Crystal & Symmetry & Case & Functional & Remark & Theoretical smallest direct gap [eV] & measured \\
\hline
rhombohedral Sb$_3$AsSe$_3$ & R3m & uniaxial [1-100] strain of +2.4% & GW (G0W0 from PBE) & - & 1.831 & - \\
CdMgSSe & P3m1 & +1% biaxial strain in the (11-20) plane & B3LYP & - & 2.501 & - \\
FeSi-type OsSi & P2$_1$3 & (111) biaxial strain, ε$_∥$ = +2%, ε$_⊥$ = 0 & GW (G0W0 from PBE) & - & 0.892 & unstrained OsSi (cubic, P213): band gap 0.34 eV \\
CaMgAsI & Pmm2 & +1.5% biaxial strain in the (001) plane & GW (G0W0 from PBE) & - & 2.328 & - \\
cubic CsPbBr$_3$ & Pm-3m & uniaxial [110] strain of +2.4% & PBE & - & 1.750 & - \\
trigonal SnSi$_3$C$_4$ & P3m1 & (0001) biaxial strain, ε = +1.5% & HSE06@PBE & - & 3.650 & - \\
orthorhombic Ga$_2$AlPAs$_2$ & Imm2 & - & PBE0@PBE & - & 2.433 & - \\
trigonal LaYO$_3$ & P3m1 & - & HSEsol & - & 5.900 & - \\
trigonal InAlAs$_2$ & P3m1 & uniaxial [0001] strain of +3.6% & PBE & - & 0.162 & - \\
trigonal CdZn$_5$O$_6$ & P3m1 & (0001) biaxial strain, ε = -1.5% & PBEsol & doubtful: the gap is so narrow that the bands may be crossed or inverted & 0.093 & - \\
monoclinic HfSi$_5$N$_8$ & Pm & in the unit cell of GeSi$_5$N$_8$ & HSE06 & - & 4.540 & - \\
orthorhombic BaSnTi$_2$O$_6$ & Amm2 & - & GW (G0W0 from PBE) & - & 3.612 & - \\
monoclinic HfPtSe$_4$ & C2/m & (100) biaxial strain, ε = -2% & r²SCAN & doubtful: the gap is so narrow that the bands may be crossed or inverted & 0.595 & - \\
orthorhombic KAlSTe & Pmm2 & external pressure of 3 GPa & r²SCAN & - & 0.851 & - \\
O1-NiO2 & P-3m1 & +0.5% biaxial strain in the (0001) plane & PBE & - & 1.042 & - \\
wurtzite MgTe & P63mc & +1.5% biaxial strain in the (10-10) plane & GW (G0W0 from PBE) & - & 3.555 & unstrained MgTe (β, wurtzite, P63mc): band gap 3.49 eV (direct) \\
BN & - & two-dimensional (2D) nanosheet, ε$_{biax}$ = +0.75% in plane & HSEsol & - & 5.996 & - \\
trigonal GaAl$_2$P$_3$ & P3m1 & in the unit cell of InAl$_2$P$_3$ & mBJ+SOC & - & 2.673 & - \\
AlN & - & +2% [0001] uniaxial strain, lateral dimensions fixed & PBE0 & - & 6.162 & unstrained AlN (2H, P63mc): band gap 6.2 eV (300 K) \\
rhombohedral MgInAlO$_4$ & R3m & uniaxial [1-100] strain of +1% & PBE+D3(BJ) & - & 2.620 & - \\
IrCoSi2 & P21 & +3.6% biaxial strain in the (001) plane & HSE06 & doubtful: the step to a band edge, which was taken from another method's bands, may not hold here & 0.346 & - \\
Zn3As2 & Ia-3 & -1% biaxial strain in the (001) plane & B3LYP & doubtful: the step to a band edge, which was taken from another method's bands, may not hold here & 1.206 & unstrained Zn3As2 (I41/acd): band gap 1.0 eV \\
rhombohedral Ge$_3$Si$_3$N$_8$ & R3 & uniaxial [0001] strain of -0.75% & PBE0@PBE & - & 5.170 & - \\
orthorhombic CsNbWO$_6$ & Imma & (100) biaxial strain, ε$_∥$ = +4.5%, ε$_⊥$ = 0 & r2SCANh & - & 3.822 & - \\